r2SCAN gives Ba2GeSe4 [Ama2] (-1.6% biaxial strain in the (001) plane) (remark: without LO-TO splitting) a highest-frequency Γ mode without LO–TO splitting of 280 cm⁻¹.
PBEsol predicts that monoclinic Sr₃CaCl₄Br₄ [Cm] has a volume of 30.6 Å³ per atom.
ωB97X predicts that orthorhombic K₄SiGeSb₄ [I222] (fixed K₄SiGeAs₄ cell) has a calculated band gap of 4.83 eV.
HSEsol+SOC gives tetragonal HfGaSe [P4/nmm] a density of states within about 0.2 eV of the Fermi energy of 0.299 states/eV per atom.
rev-vdW-DF2 predicts that orthorhombic Rb₅ClI₄ [Immm] has a volume of 46.8 Å³ per atom.
rev-vdW-DF2 predicts that Ca2Au2AsP [C2/m] has a volume of 21.7 Å³ per atom.
mBEEF predicts that tetragonal ZrCuSi₂ [P4/nmm] has a volume of 15.3 Å³ per atom.
PBEsol predicts that tetragonal TiCo₂Ge [I4/mmm] has a volume of 12.0 Å³ per atom.
r2SCAN gives orthorhombic Ta₃Nb₅Au₂ [Amm2] (pressure: 4 GPa) a lowest optical-branch frequency at the BZ center (negative for an imaginary mode) of 42.80 cm⁻¹.
HSE06 gives orthorhombic BaCu₄As₂ [Cmmm] (pressure: 20 GPa) a volume of 15.3 Å³ per atom. Measurements on BaCu4As2 (R-3m) at ambient pressure find a volume of 18.09 Å³/atom (diffraction).
HSE12s predicts that SnSiGe2 [P3m1] has a density of states within about 0.2 eV of the Fermi energy of 0.014 states/eV per atom.
AM05 predicts that rhombohedral InAlSe₂ [R3m] has a volume of 23.3 Å³ per atom.
r2SCAN gives orthorhombic Mg₃Hf₃Cu₃Zn₂In [Imm2] a volume of 17.1 Å³ per atom.
PBEsol predicts that tetragonal yttrium orthoniobate [I4₁/a] (under biaxial strain of +2.4% in the (001) plane) has a lowest optical-branch frequency at the BZ center (negative for an imaginary mode) of 113.8 cm⁻¹, an average ε_∞ of 4.810, an isotropically averaged refractive index n(λ → ∞) of 2.193 and a birefringence Δn (n_e − n_o) of -0.085.
BEEF-vdW gives monoclinic Nb₆Cr [C2/m] a density of states within about 0.2 eV of the Fermi energy of 1.338 states/eV per atom.
r2SCAN+D3(BJ) gives triclinic In₃Ga₃SeS₂Te₃ [P1] a mean S–neighbor distance (3 nearest neighbors) of 2.496 Å.
PBEsol gives tetragonal CaAu₂In [P4/mmm] a volume of 20.9 Å³ per atom.
HSE06 predicts that tetragonal CoNi₅Al₂ [I4/mmm] has a net magnetic moment μ of 0.51 Bohr magnetons per atom.
r2SCAN gives Cd3HgZn2Se6 [Cm] a mean Hg–neighbor distance (4 nearest neighbors) of 2.648 Å and a mean Cd–neighbor distance (4 nearest neighbors) of 2.632 Å.
r2SCAN gives FrCsAgInCl6 [F-43m] a calculated band gap of 1.62 eV.
evGW0@r2SCAN gives tetragonal AlSb (aluminium antimonide) [P4₂/mnm] a calculated lowest direct band-gap energy E_dir of 1.736 eV. When AlSb (F-43m) is measured, the smallest direct gap is 2.21 eV (298 K).
DSH predicts that tetragonal LiVN₂ [I-42d] has a calculated band gap of 2.50 eV.
r2SCAN predicts that cubic HfFeIrIn [F-43m] (remark: without LO-TO splitting) has a highest-frequency Γ mode without LO–TO splitting of 220 cm⁻¹.
r2SCAN+rVV10 predicts that Cu6SnMoSe4S4 [Imm2] has an E_form of -0.46 eV/atom.
LDA gives B2 nickel monoaluminide [Pm-3m] a density of states within about 0.4 eV of the Fermi energy of 0.421 states/eV per atom.
PBEsol gives Ti4CuZn [P4/mmm] an electrical resistivity at 300 K of 65.8 micro-ohm cm.
LDA gives B5P2AsSb2 [R3m] a volume of 14.1 Å³ per atom.
r2SCAN predicts that orthorhombic MgSnO₃ (magnesium metastannate) [Cmcm] (remark: without LO-TO splitting) has a highest-frequency Γ mode without LO–TO splitting of 683 cm⁻¹.
PET-MAD-S 1.6 (machine-learned potential) gives trigonal Ca₂CdTe₃ [P-3m1] an incompressibility of 44 GPa.
HSE06+D3 predicts that alpha-magnesium dichloride has a calculated band gap of 7.05 eV. When it is measured, the band gap is 9.2 eV.
rev-vdW-DF2 gives monoclinic indium(II) selenide (+3.38% shear deformation between [010] and [100]) a ΔE vs. the undeformed cell of 2.142 meV/atom and a shear stress σ_s of 0.757 GPa.
LDA gives cubic Hf₃Zr [Pm-3m] an E_form of 0.06 eV/atom.